Task: estimate the Stillinger-Weber (force field) result for rhombohedral Zn₇S₄Se₃ [R3m, rhombohedral] (+1.2% isotropic strain within the (0001) plane).
Answer: V/N 21.4 A^3/atom

Task: estimate the PW91 result for cubic Zn₃Bi₂ [Pn3̄m, cubic].
Answer: V/N 28.0 A^3/atom

Task: estimate the PBEsol result for orthorhombic Ba₂CaNb₃O₉ [Cmmm, orthorhombic].
Answer: V/N 13.2 A^3/atom

Task: estimate the PBEsol result for tetragonal Na₂Ba₂H₃F₃ [P4̄m2, tetragonal] (at 6 GPa).
Answer: V/N 13.3 A^3/atom

Q: What does PBE give for monoclinic ScYAl₂N₄ [Pm, monoclinic]?
A: The V/N is 13.1 A^3/atom.

Task: estimate the PET-OMat-S (machine-learned potential) result for trigonal GeSi₂C₂Sn [P3m1, trigonal].
Answer: V/N 15.8 A^3/atom

Task: estimate the MACE-MPA-0 (machine-learned potential) result for trigonal Mo₂CuCo [P3m1, trigonal].
Answer: V/N 14.0 A^3/atom

Q: What does PBE give for tetragonal HfSnO₄ [I4₁md, tetragonal]?
A: The V/N is 12.7 A^3/atom.

Q: What does PBEsol give for rhombohedral AlGaO₃ [R3c, rhombohedral]?
A: The V/N is 9.1 A^3/atom.

Task: estimate the MACE-MPA-0 (machine-learned potential) result for monoclinic NbTi₃O₈ [P2/m, monoclinic].
Answer: V/N 11.1 A^3/atom

As measured, Ge (Fd-3m) has a volume of 22.63 Å³/atom (298 K, diffraction).
Task: estimate the rSCAN result for simple cubic germanium [Pm3̄m, cubic].
Answer: V/N 19.2 A^3/atom

Experimentally, VFe2Sn (Fm-3m) has a volume of 13.23 Å³/atom (diffraction).
Q: What does SevenNet-0 (machine-learned potential) give for cubic VFe₂Sn [Fm3̄m, cubic] (remark: not the ground state)?
A: The V/N is 13.4 A^3/atom.

Experiment gives AlAs (F-43m) a volume of 22.67 Å³/atom (diffraction).
Task: estimate the PBE+D3 result for aluminum arsenide.
Answer: V/N 23.1 A^3/atom

Q: What does PBE+U give for rhombohedral Cs₂FeS₂O₈ [R3̄m, rhombohedral]?
A: The V/N is 17.0 A^3/atom.

Q: What does SevenNet-0 (machine-learned potential) give for trigonal Ag₅HgSbO₆ [P3̄1c, trigonal]?
A: The V/N is 15.1 A^3/atom.

In experiments on unstrained YRh3B (Pm-3m), the volume is 14.44 Å³/atom (diffraction).
Q: What does PBEsol give for perovskite-type YRh3B [Pm-3m] (+3% biaxial strain in the (110) plane)?
A: The V/N is 14.8 A^3/atom.